DFT results

crystal, space group, theory, average volume per atom [Å³/atom], measured
cubic Co, "Fm-3m, No. 225", DFT-PBEsol, 10.5, volume 11.17 Å³/atom (diffraction)
TiNiGeSi, Pmn21, DFT-r2SCAN, 13.6, -